Simulation summary

r2SCAN gives WTiO4 (space group Cmmm) (+2.25% [100]/[010] shear strain) a near-Fermi-level density of states (DOS, window half-width ≈ 0.2 eV) of 0.578 states/eV per atom.
PBEsol gives α-NiS (space group P63/mmc) (+1% biaxial strain in the (0001) plane) a near-Fermi-level density of states (DOS, window half-width ≈ 0.2 eV) of 0.630 states/eV per atom, an average v_F of 3.650 10⁵ m/s, an elastic strain energy of 1.892 meV atom⁻¹ and an avg. in-plane stress (+ = tension) of 2.500 GPa.
LDA gives Li2PbMgP2O8 (space group P-3) (under uniaxial strain of +1.6% in the [11-20] direction, other dimensions fixed) (remark: doubtful) a m_h* (harmonic average over directions) of 4.375 m0.
PBEsol gives Sc2GaAlO6 (space group Cm) (-1% [100] uniaxial strain) a volume of 10.5 Å³ per atom.
MS2 gives RbPbBr2I (space group P4/mmm) (remark: doubtful: it includes the strain energy of another functional's geometry) a formation enthalpy of -1.25 eV per atom.
LDA predicts that L12 PdCu3 (under biaxial strain of -2% in the (001) plane) has a volume of 11.7 Å³ per atom. When unstrained PdCu3 (Pm-3m) is measured, the volume is 12.56 Å³/atom (diffraction).
revPBE+D3(BJ) predicts that ordered LiCl0.5Br0.5 (space group P3m1) (under biaxial strain of +2% in the (0001) plane) has a low-frequency dielectric constant of 4.7.
PET-OMat-S (machine-learned potential) predicts that Ta2WMo2 (space group Fmmm) (+3% biaxial strain in the (001) plane) has an elastic strain energy of 28.62 meV atom⁻¹ and an avg. in-plane stress (+ = tension) of 8.853 GPa.
r2SCAN predicts that WReO6 (space group P4/mmm) (on the lattice of WMoO6) has a near-Fermi-level density of states (DOS, window half-width ≈ 0.2 eV) of 0.166 states/eV per atom.
HSEsol gives MgBi2TiO6 (space group R3) (remark: doubtful: the step to a band edge, which was taken from another method's bands, may not hold here) a theoretical E_g of 3.79 eV.
PET-OMat-S (machine-learned potential) predicts that InGa3AlP5 (space group R3m) has a formation enthalpy of -0.40 eV per atom.
HSE06@PBE predicts that ordered Sn0.2Si0.8C (space group P3m1) (under 3 GPa) has a theoretical E_g^dir of 3.201 eV.